Computed values

crystal; space group; case; method; remark; result; observed
Rb3OsS4; I4/mmm, No. 139; -; DFT-LDA; doubtful: it includes the strain energy of another functional's geometry; E_form -0.76 eV atom⁻¹; -
Y2CrNiGe4; Amm2, No. 38; -; DFT (PBEsol); not the ground state; bulk elastic modulus 97 GPa; -
ilmenite CdSnO3; R-3; +1% uniaxial strain along [11-20]; DFT (PBEsol); -; "strain-induced change in total energy 0.675 meV/atom; applied uniaxial stress (σ > 0 for tension) 1.682 GPa"; -
BaFeIrO6; P312, No. 149; under an applied pressure of 1.5 GPa; r2SCAN-L; doubtful; volume 14.1 Å³ per atom; -
B1 CdS; -; -; HSE06 hybrid DFT; -; calculated E_gap 1.23 eV; CdS (P63mc): band gap 2.4 eV (bulk)
CuNbMo14; Cmmm, No. 65; under an applied pressure of 2 GPa; MACE-MPA-0 (machine-learned potential); -; volume 15.6 Å³ per atom; -
Mg2LaBiO6; R3; -; mBJ; -; calculated smallest valence-to-conduction band gap at the same k-point 2.854 eV; -
Cu3Se2; R32, No. 155; under an applied pressure of 8 GPa; HSE06 hybrid DFT; -; electronic density of states near the Fermi level (within about 0.2 eV) 0.474 states/eV per atom; -
NiCo4Ge2; R-3m, No. 166; -0.75% equibiaxial strain in (0001); PBEsol+DMFT; -; "maximum dynamically screened moment of a d shell in the paramagnetic state 0.310 Bohr magnetons; largest instantaneous d-shell moment m_inst 1.419 Bohr magnetons; quasiparticle mass enhancement 1.658"; -
Cu2HgIn2Se5; Cm, No. 8; -; SG4; -; E_form -0.33 eV atom⁻¹; -
orthorhombic MnAl6; -; [010] axis strained uniaxially by -2.4%; DFT (PBEsol); -; volume 14.8 Å³ per atom; -
C4H10N2O4; P21/c, No. 14; -; HSE06+D3(BJ); -; volume 8.5 Å³ per atom; volume 7.73 Å³/atom (304 K, diffraction)